Computed values

r²SCAN+rVV10 predicts that Bi2VTe4 (R-3m) has a bulk modulus K of 34 GPa.
r²SCAN, from the Fermi surface gives HfTa3N4 (#187) a mean plasma frequency of 3.61 eV.
DFT (r2SCAN) predicts that HfTi5O6 (#189) has a modulus of rigidity of 139 GPa and a Young's modulus (Y) of 347 GPa.
When SnS (Pnma) is measured, the band gap is 1.11 eV (orthorhombic, single crystal, 77 K, indirect, optical absorption). hybrid DFT (HSE06) gives alpha-SnS (Pnma) a theoretical VBM–CBM gap of 0.9 eV.
DFT (r2SCAN) predicts that BC8 silicon has an absorption length at 30.4 nm (TDDFT) of 313.8 nm, an absorption length at 58.4 nm (TDDFT) of 92.5 nm, a TD-DFT reflectivity R at λ = 30.4 nm of 0.20 % and a TD-DFT reflectivity R at λ = 58.4 nm of 6.8 %.
G₀W₀@r²SCAN predicts that silicon carbide (#173) (start: r²SCAN, carriers: holes) has a single-shot GW effective mass of holes in the lightest direction of 0.31 mₑ, a m_h* (G0W0, heaviest direction) of 1.41 mₑ, an assured G0W0 hole DOS effective mass of 0.80 mₑ, a hole complexity factor (G0W0) of 1.4 and an assured G₀W₀ valence-band complexity factor of 1.4.
r²SCANh gives iseite (Mn2Mo3O8) a theoretical VBM–CBM gap of 2.1 eV.
DFT (r2SCAN) gives Fe6Si6H (#4) a formation energy from the elements of -0.2 eV per atom.
DFT (r2SCAN) predicts that Mg6MnS8 (#225) has a maximum atomic magnetic moment μ_max of 3.12 Bohr magnetons, a net magnetization of 0.00 T and an energy of the lowest non-ferromagnetic order relative to the ferromagnetic state of -6 meV per magnetic atom.
DFT (r2SCAN) gives ZnHfN2 (#156) (temperature: 300, grain: 20) a LTC in the direction of easiest heat flow at 300 K from the phonon Boltzmann equation at the r2SCAN level of 9.80 W/m-K, an isotropic average of the lattice thermal conductivity tensor at 300 K without isotopic disorder (phonon Boltzmann equation, r2SCAN meta-GGA) of 9.08 W/m-K, a 4-phonon to total scattering rate ratio for heat-carrying modes (phonon BTE, r2SCAN, 300 K) of 9.1 %, a phonon mean free path at 50% cumulative lattice thermal conductivity at 300 K (BTE, r2SCAN) of 36.2 nm, a κ_L along a at 300 K (BTE, r2SCAN) of 9.80 W/m-K and a lattice thermal cond. κ_latt ∥ b (T = 300 K, r2SCAN, Boltzmann eq.) of 9.80 W/m-K.
DFT (r2SCAN) predicts that CsSn2I5 (#65) has an optical permittivity ε_opt of 8.35.
DFT (r2SCAN) gives LiCu2Sn (#194) a bulk modulus K of 86 GPa.
r²SCAN+rVV10 predicts that the (10-13) surface of AcInGa (P63mc) has a surface formation energy of 1.1 J/m².
Experimentally, Ta2Se (P4/nmm) has a volume of 18.67 Å³/atom (diffraction). DFT (r2SCAN) gives Ta2Se (#12) a V/N of 19 A^3/atom.
Meep, on r²SCAN with the gap of HSE06 predicts that SrCaMg4BiSb3 (#11) has a polarization extinction ratio (PER) of the wire grid at 365 nm of 50.8 dB and a wire-grid polarizer transmittance at 365 nm of 60 %.
hybrid DFT (HSE06) gives La4BiO4I (#123) a magnetic moment of 0.0 μB per atom.
DFT (r2SCAN) gives LaSb2O (Pmn21) a theoretical VBM–CBM gap of 0.0 eV.
revTPSS gives Co20Os2ZnB6 (#225) (remark: the magnetic order is undecided) a magnetic moment of 0.6 μB per atom.
r²SCAN, on the structure from r²SCAN predicts that NaGa2(N3)N2 (Cmc21) has an ion-clamped dielectric constant from the r2SCAN meta-GGA of 3.79.
DFT (r2SCAN) gives the Sc5Si2S3(10-3) surface (#12) a surface formation energy of 0.8 J/m².
a fit to the RPA's screening (on r²SCAN's bands) predicts that ZnBe2Se3 (Imm2) has a screening wavenumber of 1.26 Å⁻¹.
DFT (r2SCAN) gives Y4Co3Ga16 (#123) a magnetic moment of 0.0 μB per atom.
Boltzmann equation in the hybrid HSE06 gives TaAsO5 (#2) (temperature: 300) a direction-averaged lattice thermal conductivity κ_lat at 300 K from the HSE06 phonon BTE of 13.84 W/m-K, a HSE06 lattice thermal conductivity along the least conductive direction at 300 K of 10.8 W/m-K, a ratio of largest to smallest principal lattice thermal conductivity at 300 K from the phonon Boltzmann equation at the HSE06 level of 1.58, an avg. phonon linewidth/frequency (300 K, BTE, HSE06) of 1.10 % and a fractional contribution of the wave-like channel to κ_ph at T = 300 K (BTE, HSE06 force constants) of 2.00 %.
DFT (r2SCAN) gives Cu4Te3 (#59) a formation energy from the elements of -0.1 eV per atom.